| formula | space group | system | theory | remark | result | observed |
|---|---|---|---|---|---|---|
| tetragonal MgZrRuIn | P4mm, #99 | - | WC | - | electronic density of states near the Fermi level (within about 0.2 eV) 0.518 states/eV per atom; average electron speed at the Fermi level 4.154 10⁵ m/s | - |
| orthorhombic NiSn8Sb | C222, #21 | - | GGA-PBE | - | theoretical E_g 0.0 eV | - |
| trigonal In2Ga2SSe3 | P3m1, #156 | -1% biaxial strain in the (0001) plane | HSE | - | theoretical E_g 1.6 eV | - |
| SrLaGaO4 | I4mm | -0.75% biaxial strain in the (110) plane | GGA-PBEsol | - | lattice constant a 3.838 Å; length of lattice vector c 12.39 Å; crystal density 6.557 g/cc; ⟨d_NN⟩ 2.093 Å; d_min(La–first shell) 2.340 Å; maximum first-shell bond length around lanthanum 2.749 Å | unstrained SrLaGaO4 (K2NiF4 type, I4/mmm): density = 6.388 g/cm³ |
| Rb2Pd3Se4 | Fddd | +2% uniaxial strain along [010], other dimensions held | GGA-PBEsol | - | ΔE vs. the undeformed cell 1.318 meV per atom; uniaxial stress (tension positive) 0.834 GPa | - |
| Sb2Se2Te | - | sheet, +1.5% biaxial strain in its plane | HSE06@PBE | - | E_vac − E_CBM 4.7 eV | - |
| trigonal PbSiCSn | P3m1, #156 | - | GGA-PBEsol | doubtful: it includes the strain energy of another functional's geometry | ΔH_f 0.6 eV atom⁻¹ | - |
| rhombohedral GaSnC2 | R-3m, #166 | at 7.5 GPa | DFT-LDA | - | electronic density of states near the Fermi level (within about 0.2 eV) 0.425 states/eV per atom; average electron speed at the Fermi level 6.700 10⁵ m/s | - |
| rhombohedral LiHg5O3F5 | R3m, #160 | - | SevenNet-0 (machine-learned potential) | - | elastic constant C44 6.70 GPa | - |
| Tl | P63/mmc | - | GGA-PBEsol | - | min. optical phonon freq. at Γ (imag. as negative) 33.47 cm^-1 | - |
| orthorhombic WMnO4 | Cmmm, #65 | - | r²SCAN | - | total magnetic moment per atom 0.7 μB/atom | - |
| trigonal Au2CuSn3 | P-3m1, #164 | +1.5% uniaxial strain along [0001] | GGA-PBEsol | doubtful | maximum first-shell bond length around gold 2.872 Å | - |
| ordered InSe0.75S0.25 | - | ultrathin sheet | DFT-LDA | - | CBM effective mass 0.18 m0 | - |
| Pb3ZrTi2O9 | Cmmm | - | DFT-LDA | doubtful: it includes the strain energy of another functional's geometry | ΔH_f -2.6 eV atom⁻¹ | - |
| tetragonal Ga2NP | P-4m2, #115 | - | DFT-LDA | without LO-TO splitting | highest-frequency Γ mode without LO–TO splitting 506 cm^-1 | - |
| GeSiN2O | P21 | - | PET-OMAD-S (machine-learned potential) | - | volume per atom 13 Å3/atom | - |
| monoclinic Ag3Cu5O4 | Cm, #8 | +1.6% uniaxial strain along [001], other dimensions held | GGA-PBEsol | - | ⟨d_NN⟩ 1.894 Å; d_min(O–first shell) 1.805 Å; maximum first-shell bond length around oxygen 1.851 Å | - |
| orthorhombic cesium strontium bromide (CsSrBr3) | Pnma, #62 | -2.25% uniaxial strain along [010] | GGA-PBEsol | - | CBM effective mass 0.34 m0 | - |
| orthorhombic PtNiSi2 | Pmn21, #31 | +1.5% biaxial strain in the (010) plane | GGA-PBEsol | - | lattice constant a 3.550 Å; b-axis length 5.262 Å; length of lattice vector c 5.845 Å; crystal density 9.428 g/cc; ⟨d_NN⟩ 2.358 Å; d_min(Si–first shell) 2.346 Å | - |
| cubic CaIn2 | Fd-3m, #227 | - | SCAN | - | ΔH_f -0.5 eV atom⁻¹ | - |
| HfMoN2 | P-6m2 | - | GGA-PBE | - | volume per atom 13 Å3/atom | - |
| orthorhombic Sc4Fe2InAl | Pmmm, #47 | -2.4% biaxial strain in the (010) plane | GGA-PBE | - | volume per atom 18 Å3/atom | - |
| hexagonal NaSnP | P63mc, #186 | +3% biaxial strain in the (10-10) plane, other dimensions held | GGA-PBE | - | CBM effective mass 0.28 m0 | - |
| monoclinic Mo4S3Se3Te2 | Pm, #6 | - | PBE+D3(BJ) | - | lattice constant a 5.668 Å; b-axis length 3.282 Å; length of lattice vector c 12.77 Å; crystal density 6.798 g/cc; ⟨d_NN⟩ 2.485 Å; cell angle beta (conventional cell) 90.64 ° | - |
| cubic MgLi2In | Fm-3m, #225 | - | r²SCAN | - | electronic density of states near the Fermi level (within about 0.2 eV) 0.277 states/eV per atom; average electron speed at the Fermi level 10.60 10⁵ m/s | - |
| rock-salt scandium monosulfide | Fm-3m, #225 | - | r²SCAN | - | volume per atom 18 Å3/atom | volume = 17.23 Å³/atom (diffraction) |
| monoclinic ordered Si0.5Ge2.5N4 | Pm, #6 | +3% biaxial strain in the (001) plane, other dimensions held | HSE06@PBE | - | theoretical E_g 2.8 eV | - |
| wurtzite AlAs | P63mc | - | GGA-PBE | - | min. optical phonon freq. at Γ (imag. as negative) 70.62 cm^-1 | - |
| triclinic Ag2VO2F | P-1, #2 | - | PBE+U | - | ΔH_f -1.6 eV atom⁻¹ | - |
| tetragonal CoAgAl2 | P4/mmm, #123 | on the lattice of CoCuAl2 | r2SCAN+rVV10 | - | total magnetic moment per atom 0.2 μB/atom | - |
| orthorhombic hafnium dioxide (HfO2) | Pbcn, #60 | - | GGA-PBEsol | - | average ε_∞ 4.792; long-wavelength refractive index n_∞ averaged over polarisation directions 2.189 | HfO2 (phase not stated): electronic permittivity = 4 (from refractive index squared), refractive index = 1.95 (infrared) |
| SnGe3S4 | Pm | -0.5% uniaxial strain along [100] | GGA-PBEsol | - | maximum first-shell bond length around germanium 3.024 Å; average strain perpendicular to the loading direction 0.131 % | - |